rev-vdW-DF2 predicts that mercury fluoride (HgF) in F4̄3m, #216 has an atomic volume of 22 Å³/atom. In experiments on HgF (I4/mmm), the volume is 18.25 Å³/atom (diffraction).

hybrid DFT (HSE06) predicts that a sheet of ZrTiSnTe6 has a theoretical band gap of 0.0 eV.

DFT (r2SCAN) predicts that AlCo₂Ni intermetallic in P2₁/m, #11 (cell parameters taken from IrCo₂Ni) has an average DOS within approximately ±0.2 eV of the Fermi level of 0.636 states/eV per atom, a degree of spin polarisation around EF of -44.60 % and a maximum local spin moment of 1.753 μ_B.

DFT (PBE) gives AgNaCl2 in R-3m (remark: doubtful: it includes the strain energy of another functional's geometry) an E_form of -1.1 eV/atom.

PET-OMat-S (machine-learned potential) predicts that TiNb₂CN₂ in P3̄m1, #164 has a lowest optical-branch frequency at the BZ center (negative for an imaginary mode) of 110.6 1/cm.

PBE+U gives Ba3MnO5 in I4/mcm a maximum local spin moment of 2.890 μ_B.

SevenNet-l3i5 (machine-learned potential) predicts that Co in Fm-3m has a GH of 63.02 GPa, a Hill-averaged Young's modulus of 156.1 GPa, an elastic modulus C11 of 131.9 GPa, an elastic modulus C12 of 83.33 GPa, an elastic modulus C44 of 116.8 GPa and an isotropic Poisson ratio (VRH) of 0.238. In experiments on Co (Fm-3m), the Young's modulus is 199.7 GPa (β (fcc), 298 K), the C11 is 225 GPa (298 K), the C12 is 160 GPa (298 K), the C44 is 92 GPa (298 K) and the Poisson's ratio is 0.337 (β (fcc), 298 K). In experiments on Co (P63/mmc), the shear modulus is 78.5 GPa (298 K).

PET-OMat-S (machine-learned potential) predicts that GaPSe₄ in I4̄, #82 (ε_biax = -1.2% in the (001) plane) has an atomic volume of 28 Å³/atom.

DFT (PBE) predicts that yttrium scandium aluminum nitride (Y₂ScAlN₄) in I4/mmm, #139 has a harmonic mean of the directional hole effective masses of 0.356 m0, a GH of 126.9 GPa, a Hill-averaged Young's modulus of 305.9 GPa, an elastic modulus C11 of 315.9 GPa and an elastic modulus C12 of 93.70 GPa.

DFT (PBEsol) predicts that Al₃NP₂ in P3m1, #156 has an E_form of -0.6 eV/atom.

MACE-MPA-0+D3(BJ) (machine-learned potential) predicts that W3MoSe6Te2 in P3m1 (-1.5% biaxial strain in the (0001) plane) has an E_strain of 5.325 meV atom⁻¹ and an average of the two in-plane principal stresses (tension taken as positive) of -2.732 GPa.

DFT (PBEsol) predicts that magnesium zinc oxide (MgZn₅O₆) in R3, #146 has an atomic volume of 12 Å³/atom.

DFT (PBEsol) gives barium hafnium zirconium oxide (Ba₃HfZr₂O₉) in Cmmm, #65 (ε_biax = -3% in the (001) plane) (remark: doubtful) a harmonic mean of the directional hole effective masses of 1.157 m0.

DFT (PBE) gives lithium sodium tantalum oxide (LiNaTa₂O₆) in P4/mmm, #123 (remark: doubtful) a harmonic mean of the directional hole effective masses of 1.716 m0.

PBE+U predicts that sodium chromium vanadium oxide (NaCrVO₄) in Pnma, #62 has a maximum local spin moment of 2.960 μ_B.

GLLB-SC gives Hg₃Zn₂CdS₃Se₃ in P31m, #157 an electron effective mass m* of 0.07 m0.

RPBE predicts that Mg in Fm3̄m, #225 has an atomic volume of 24 Å³/atom. In the lab, Mg (P63/mmc) shows a volume of 23.79 Å³/atom (diffraction).

DFT-LDA predicts that AsB₃O₆ in C2, #5 has a harmonic mean of the directional hole effective masses of 2.937 m0.

revPBE gives Ti₂VWMn₄ intermetallic in R3̄m, #166 (remark: doubtful: it includes the strain energy of another functional's geometry) an E_form of -0.2 eV/atom.

DFT (PBE) gives NaCl-type BaSe a D_calc of 4.869 g/cm^3, a ⟨dNN⟩ of 3.329 angstrom, an a of 6.657 angstrom and an average distance from the Ba site to its 6 nearest neighbors of 3.329 angstrom. Experimentally, BaSe (Fm-3m) has a density of 5.02 g/cm³ (B1) and a = 6.6 Å (cubic, 298 K).

DFT (PBEsol) gives copper gallium selenide (CuGa₅Se₈) in P4̄2m, #111 (uniaxial strain ε = -2.4% along [110]) an E_strain of 3.629 meV atom⁻¹ and a uniaxial stress (tension positive) of -2.081 GPa.

DFT (PBEsol) gives Ga₆N₅P in Cm, #8 (ε_biax = +3% in the (001) plane) an atomic volume of 13 Å³/atom.

DFT-LDA gives a free-standing 2D crystal of GeSe (in-plane εxx = εyy = -3%) an electron affinity of 3.5 eV.

DFT (PBEsol) predicts that CdHgZn2S4 in P3m1 (+2.4% biaxial strain in the (0001) plane) (remark: without LO-TO splitting) has a highest optical phonon frequency at Γ of 324 1/cm.

PET-MAD-S 1.6 (machine-learned potential) gives KYF4 in R-3m (-2.4% uniaxial strain along [11-20]) an E_strain of 2.424 meV atom⁻¹ and a uniaxial stress (tension positive) of -2.050 GPa.

SevenNet-l3i5 (machine-learned potential) gives titanium iridium cobalt silicide (TiIrCo₂Si₄) in Pm, #6 an E_form of -0.5 eV/atom.

DFT (r2SCAN) predicts that antifluorite Mg₂Sn in Fm3̄m, #225 has an atomic volume of 26 Å³/atom. Experiment gives it a volume of 25.80 Å³/atom (diffraction).

rev-vdW-DF2 predicts that W2S3Te in P3m1 (+1% uniaxial strain along [1-100]) has an a of 3.279 angstrom, a unit cell dimension c of 12.79 angstrom, a D_calc of 8.296 g/cm^3, a ⟨dNN⟩ of 2.477 angstrom, a min. Te–1NN distance of 2.715 angstrom and a maximum distance from Te to its first-shell neighbors of 2.722 angstrom.

PBEsol+D3(BJ) predicts that magnesium cadmium mercury selenide (MgCdHgSe₃) in P3m1, #156 (+1.6% biaxial strain in (112̄0), no Poisson relaxation) has a harmonic mean of the directional hole effective masses of 0.130 m0.

DFT (r2SCAN) predicts that Ta₅NbC₂N₄ in Cm, #8 has a theoretical band gap of 0.0 eV.

hybrid DFT (HSE06) predicts that SiGe7 in P3m1 has a theoretical band gap of 0.6 eV.

DFT (PBE) gives aluminum indium oxide (AlIn₃O₆) in R32, #155 (R3 atomic arrangement with 38% mixed pairs) (remark: doubtful: it includes the strain energy of another functional's geometry) an E_form of -1.8 eV/atom.